When CdZn3Se2S2 in P-4m2 is calculated with HSE06, the calculated least direct gap is 2.28 eV, the density is 4.83 g/cm³ and the energy above competing phases is 28 meV/atom.
We ran r2SCAN on SrY3Te4 in I4/mmm and found that its least plasma energy over polarisations is 2.92 eV, its ratio of the second-greatest to the greatest of the three principal plasma energies is 1, its share of sunlight that a flat surface absorbs is 50 %, its transmittance of daylight through a film 200 nm thick is 10 %, its plasmonic quality −ε1/ε2 at 555 nm is 0.00 and its reflectance at 555 nm is 6 %.
We ran G0W0@r²SCAN on MgZnO2 in I41/amd (start: r²SCAN) and found that its least direct gap by G0W0 from r2SCAN is 5.62 eV and its excess of the least direct gap over the band gap by G0W0 from r2SCAN is 1.16 eV. Experiment gives MgZnO2 (alloy, P63mc) a band gap of 4.5 eV (film).
We ran r²SCAN+rVV10 on RbNbS2 in P63/mmc and found that its bulk modulus is 80 GPa.